{"formula": "Ga₂InB₃N₆", "sg": "P6̄2m", "xc": "r2SCAN+D3(BJ)", "electron band mass [mₑ]": 0.40}
{"formula": "CsNa2CdF5", "sg": "Immm", "xc": "r2SCAN", "cell volume per atom [Å^3/atom]": 16.7}
{"formula": "TiCrMn2Rh12", "sg": "I4/mmm", "xc": "PET-OMat-S (machine-learned potential)", "GH [GPa]": 136.0, "polycrystalline Young's modulus (Hill) [GPa]": 318.7, "single-crystal elastic constant C11 [GPa]": 274.3, "single-crystal elastic constant C12 [GPa]": 88.42, "single-crystal elastic constant C13 [GPa]": 109.6, "single-crystal elastic constant C33 [GPa]": 297.3}
{"formula": "In₄Al₂P₃As₃", "sg": "P3m1", "xc": "PBEsol+D3(BJ)", "electron band mass [mₑ]": 0.05}
{"formula": "SrInN", "sg": "P4/nmm", "xc": "r2SCAN+rVV10", "D(E) averaged from about 0.2 eV below to about 0.2 eV above EF [states/eV per atom]": 0.163}
{"formula": "Sn2GeSe6", "case": "sheet, -1% biaxial strain in its plane", "xc": "PET-MAD-S 1.6 (machine-learned potential)", "total energy per atom referenced to zero strain [meV per atom]": 2.358, "avg. in-plane σ2D (tension > 0) [N/m]": -0.943}
{"formula": "K3Ag3SbAs", "sg": "R3m", "xc": "PBEsol", "cell volume per atom [Å^3/atom]": 28.4}
{"formula": "Al₂PAs", "sg": "P3m1", "xc": "MACE-MPA-0 (machine-learned potential)", "cell volume per atom [Å^3/atom]": 22.1}
{"formula": "C22H24S2", "sg": "P-1", "case": "at 2 GPa", "xc": "HSE06+D3", "electron band mass [mₑ]": 4.26}
{"formula": "Hf₃Ni₄Ge₄", "sg": "Immm", "xc": "r2SCAN", "lattice constant a [Å]": 3.881, "cell parameter along the b axis [Å]": 6.463, "cell length c [Å]": 12.83, "D_calc [g/cm3]": 10.95, "average nearest-neighbor distance ⟨dNN⟩ [Å]": 2.478}
{"formula": "ScSe4", "sg": "P4/mcc", "xc": "rSCAN", "D(E) averaged from about 0.2 eV below to about 0.2 eV above EF [states/eV per atom]": 0.318}
{"formula": "O3-LiCrO₂", "case": "ferromagnetic order", "lab value": "LiCrO2 (R-3m): a = 2.898, c = 14.423 Å", "xc": "PBEsol", "lattice constant a [Å]": 2.914, "cell length c [Å]": 14.18, "D_calc [g/cm3]": 4.345, "average nearest-neighbor distance ⟨dNN⟩ [Å]": 2.023}
{"formula": "Sb₇O₅F₁₁", "sg": "C2", "case": "pressure: 7.5 GPa", "xc": "r2SCAN", "electron band mass [mₑ]": 1.08}
{"formula": "MnS₆F₂", "sg": "C2/m", "case": "↑↓↑↓ spin stacking of (001) planes", "xc": "BEEF-vdW", "maximum local spin moment [μ_B]": 4.493}
{"formula": "Ti3AlN", "sg": "Pm-3m", "case": "+3.6% uniaxial strain along [001]", "xc": "BLYP", "uniaxial stress (+ tensile, − compressive) [GPa]": 1.474}
{"formula": "Pt2Re2Se5Te3", "sg": "P3m1", "xc": "r2SCAN+rVV10", "D(E) averaged from about 0.4 eV below to about 0.4 eV above EF [states/eV per atom]": 0.526, "spin polarization ratio near the Fermi energy [%]": 17.90}